ClOSc (R3̄m) | r2SCAN, averaged at 300 K | avg. mh*: 2.31 m_0
chalcopyrite CuInTe₂ | r2SCAN, averaged at 300 K | avg. mh*: 0.524 m_0; vs experiment: hole mass = 0.158 m_e (chalcopyrite, split-off, optical)
rubidium iron selenide (RbFeSe₂) (C2/c) | r2SCAN+rVV10, averaged at 300 K | avg. mh*: 1.09 m_0
LiLuPdSn intermetallic (F4̄3m) | r2SCAN+rVV10, averaged at 300 K | avg. mh*: 0.24 m_0
SnIBr (Pnma) | r2SCAN+rVV10, averaged at 300 K | avg. mh*: 1.298 m_0
AsTeI (P3m1) | r2SCAN+rVV10, averaged at 300 K | avg. mh*: 0.59 m_0
lithium arsenide (Li₃As) (P6₃/mmc) | r2SCAN, averaged at 300 K | avg. mh*: 0.94 m_0
bismuth tin oxide (Bi₁₂SnO₂₀) (I23) | r2SCAN, averaged at 300 K | avg. mh*: 1.35 m_0
Ca2MnCdSb2F2 (P-4m2) | r2SCAN, averaged at 300 K | avg. mh*: 0.36 m_0
CaPbBr4 (P21/c) | r2SCAN, averaged at 300 K | avg. mh*: 0.90 m_0
BrI₃Zr₂ (Pmn2₁) | r2SCAN+rVV10, averaged at 300 K | avg. mh*: 0.93 m_0
In2IBr (Amm2) | r2SCAN+rVV10, averaged at 300 K | avg. mh*: 0.28 m_0
cesium yttrium telluride (CsYTe₂) (R3̄m) | r2SCAN+rVV10, averaged at 300 K | avg. mh*: 0.62 m_0
LiTaN2 (R-3m) | r2SCAN, averaged at 300 K | avg. mh*: 0.84 m_0
beta-BiI | r2SCAN+rVV10, averaged at 300 K | avg. mh*: 0.78 m_0
barium lead tin oxide (BaPbSnO₃) (P2₁/m) | r2SCAN, averaged at 300 K | avg. mh*: 0.31 m_0
chalcopyrite As₂GeMg | a calculation of effective masses (r2SCAN on HSE06's structure, without spin-orbit coupling) | avg. mh*: 0.38 m_0 | electron density-of-states effective mass: 0.11 m_0 | electron effective mass in the lightest direction: 0.11 m_0 | electron effective mass in the heaviest direction: 0.12 m_0 | interband spacing to the next-higher band at the electron band edge: 0.43 eV | valence-band DOS effective mass: 0.39 m_0
HgPSe2S (P-1) | r2SCAN, averaged at 300 K | avg. mh*: 0.92 m_0
spinel Y2CdS4 (Fd-3m) | r2SCAN, averaged at 300 K | avg. mh*: 1.09 m_0
AgAsO₄Sr (Cmcm) | a calculation of effective masses (r2SCAN on HSE06's structure, without spin-orbit coupling) | avg. mh*: 1.74 m_0 | electron density-of-states effective mass: 0.39 m_0 | electron effective mass in the lightest direction: 0.30 m_0 | electron effective mass in the heaviest direction: 0.49 m_0 | interband spacing to the next-higher band at the electron band edge: 2.54 eV | valence-band DOS effective mass: 4.06 m_0
BrScSe (Pmmn) | r2SCAN+rVV10, averaged at 300 K | avg. mh*: 0.59 m_0
thorium nitride (Th₃N₄) (R3̄m) | a calculation of effective masses (r2SCAN on HSE06's structure, without spin-orbit coupling) | avg. mh*: 1.07 m_0 | electron density-of-states effective mass: 3.17 m_0 | electron effective mass in the lightest direction: 0.83 m_0 | electron effective mass in the heaviest direction: 1.05 m_0 | interband spacing to the next-higher band at the electron band edge: 1.19 eV | r2SCAN DOS effective mass of holes: 3.54 m_0
Ba₂BrFH₂ (P3m1) | r2SCAN+rVV10, averaged at 300 K | avg. mh*: 1.30 m_0
indium telluride (In₂Te₃) (Pmmn) | r2SCAN+rVV10, averaged at 300 K | avg. mh*: 0.57 m_0; vs experiment: In2Te3 (α, cubic, F-43m): hole mass = 1.1 m_e
thallium barium tantalum oxide (TlBa₂Ta₃O₁₀) (P4/mmm) | r2SCAN, averaged at 300 K | avg. mh*: 2.03 m_0
platinum selenide (PtSe₂) (P6₃mc) | r2SCAN+rVV10, averaged at 300 K | avg. mh*: 0.76 m_0
gallium telluride (Ga₂Te₃) (Imm2) | r2SCAN+rVV10, averaged at 300 K | avg. mh*: 0.60 m_0; vs experiment: Ga2Te3 (α, cubic, F-43m): hole mass = 0.23 m_e
Pb2GaNbO6 (R3m) | r2SCAN, averaged at 300 K | avg. mh*: 0.90 m_0
2H-S₂W (P6₃/mmc) | r2SCAN, averaged at 300 K | avg. mh*: 0.67 m_0; vs experiment: S2W (single-layer 2H, P63/mmc): hole mass = 0.45 m_e (monolayer, doped, 85 K, ARPES)
GeO₄Tl₄ (I4̄) | r2SCAN, averaged at 300 K | avg. mh*: 1.69 m_0
thallium platinum titanium sulfide (Tl₂PtTiS₄) (I4/mcm) | PBE, averaged at 300 K | avg. mh*: 0.731 m_0
strontium indium oxide (SrIn₂O₄) (Fd3̄m) | a calculation of effective masses (r2SCAN on HSE06's structure, without spin-orbit coupling) | avg. mh*: 4.44 m_0 | electron density-of-states effective mass: 0.31 m_0 | electron effective mass in the lightest direction: 0.31 m_0 | electron effective mass in the heaviest direction: 0.31 m_0 | interband spacing to the next-higher band at the electron band edge: 3.87 eV | valence-band DOS effective mass: 16.37 m_0